Calculated properties

We ran PET-OMat-S (machine-learned potential) on In6PNAs2Sb2 (Cm) and found that its volume is 28.4 Å³ per atom. When CuPt-ordered In2PAs (ε_[0001] = -1%, uniaxial) is calculated with GFN1-xTB (tight binding), the volume is 27.1 Å³ per atom. We ran PBEsol on Co2MgO3 (P3m1, #156) (external pressure of 16 GPa) and found that its volume is 10.1 Å³ per atom. We ran PBEsol on Zn2CdMgO4 (Pm, #6) and found that its volume is 12.9 Å³ per atom. When Eu3Ag6Pb5 (Pmmn) is calculated with PBE+U, the volume is 26.7 Å³ per atom. When NiCo3Fe4 (Cmmm, #65) (biaxially strained by -0.5% in the (001) plane) is calculated with MEAM (force field), the volume is 11.5 Å³ per atom. We ran PBE on simple cubic bismuth and found that its volume is 35.1 Å³ per atom. Measurements on Bi (R-3m) find a volume of 35.07 Å³/atom (78 K, diffraction). We ran PET-OMat-S (machine-learned potential) on K3Na3Li6As4 (Cm) and found that its volume is 27.5 Å³ per atom. We ran PBEsol on tetragonal tungsten disilicide (biaxially strained by -1.5% in the (001) plane) and found that its volume is 13.1 Å³ per atom. Measurements on unstrained WSi2 (I4/mmm) find a volume of 13.48 Å³/atom (diffraction). When GeSSe (C2) is calculated with SevenNet-0 (machine-learned potential) (remark: doubtful: it relaxed to a cell whose proportions differ from the given one's by over 8%), the volume is 27.5 Å³ per atom. When Al6NbTa (C2/m, #12) (biaxially strained by +1.2% in the (001) plane) is calculated with PET-MAD-S 1.6 (machine-learned potential), the volume is 16.0 Å³ per atom. We ran PBE on W2MoSi4Ge2 (C2) (-3.6% biaxial strain in the (001) plane) and found that its volume is 13.6 Å³ per atom.